| formula | space group | theory | volume [Å³/atom] | experiment |
|---|---|---|---|---|
| SiH3I | Pmn21 | CHGNet 0.3.0+D3(BJ) (machine-learned potential) | 17 | SiH3I (P21/c): volume = 19.59 Å³/atom (diffraction) |